- TiO2 (titanium(IV) oxide) (C2/m, monoclinic): DFT (r2SCAN) average volume per atom 11.7 Å^3/atom; vs measured: TiO2 (P42/mnm): volume = 10.38 Å³/atom (diffraction)
- HfNSc2 (Immm, orthorhombic), -1.2% isotropic strain within the (001) plane: DFT (r2SCAN) average volume per atom 17.8 Å^3/atom
- Ta3Ag (Pm-3n): DFT (r2SCAN) average volume per atom 17.8 Å^3/atom
- ScPtPd2 (P4/mmm), at 5 GPa: mBEEF average volume per atom 15.1 Å^3/atom
- Ag2CuIn (I4/mmm, tetragonal): hybrid DFT (HSE06) average volume per atom 17.3 Å^3/atom
- Cs2Na3LiAsP (Pm): PET-OMat-S (machine-learned potential) average volume per atom 32.2 Å^3/atom
- AuLaO (P4/nmm, tetragonal): hybrid DFT (HSE06) average volume per atom 20.8 Å^3/atom
- ordered SnS0.25Te0.75 (R-3m, rhombohedral), uniaxial [11-20] strain of +2%: N12 average volume per atom 29.5 Å^3/atom
- Ti3In2 (R-3m): PET-OMat-S (machine-learned potential) average volume per atom 19.1 Å^3/atom
- BaCN2 (barium carbodiimide) (R-3m, rhombohedral): DFT-PBEsol average volume per atom 19.9 Å^3/atom
- ordered Hf0.5Zr0.5Br4 (P2, monoclinic): HSE06+D3 average volume per atom 34.7 Å^3/atom
- SnO (tin(II) oxide) (Pmn21, orthorhombic), -1% isotropic strain within the (001) plane: r²SCAN+rVV10 average volume per atom 19.0 Å^3/atom; vs measured: unstrained SnO (P4/nmm): volume = 18.13 Å³/atom (296 K, diffraction)
- BaSc2Zn2 (Cmmm, orthorhombic): PET-OMat-S (machine-learned potential) average volume per atom 27.0 Å^3/atom
- IO4Y3 (P4/mmm, tetragonal): MACE-MPA-0 (machine-learned potential) average volume per atom 18.4 Å^3/atom
- FeSi2 (Fm-3m): DFT-PBEsol average volume per atom 12.7 Å^3/atom; vs measured: FeSi2 (P4/mmm): volume = 12.47 Å³/atom (diffraction)
- CrCu2Pd (P4/mmm, tetragonal): vdW-DF-cx average volume per atom 13.0 Å^3/atom